DFT results

crystal  space group  method  net magnetic moment μ [Bohr magnetons per atom]  measured
Pt2ZrSn  Fm-3m  r²SCAN  0.00  -
AlH₃  R3̄c  r²SCAN  0.00  -
YHTe  P-6m2  r²SCAN+rVV10  0.00  -
Al₂Ga₂Eu  I4/mmm  r²SCAN  1.41  saturation moment per atom 1.4 μB (tetragonal ordered BaAl4-type, Al on 4d and Ga on 4e, single crystal, 1.8 K, magnetisation isotherms up to 7 T)
LuBiP₂O₈  I4̄m2  r²SCAN  0.00  -
RuThC₂  Amm2  r²SCANh  0.00  -
elpasolite YLiCs₂Cl₆  -  r²SCAN+rVV10  0.00  -
SrGaSiH  P3m1  r²SCAN+rVV10  0.00  -
Ga₂U  P6/mmm  r²SCAN  0.00  saturation moment per atom 0.9033 μB (4.2 K, spontaneous magnetization)
CuAlTe2  Pna21  r²SCAN  0.00  -
KLiAu2O4  Pmmm  HSE06+D3  0.00  -
Al₂CuAgTe₄  P4̄m2  HSE06+D3  0.00  -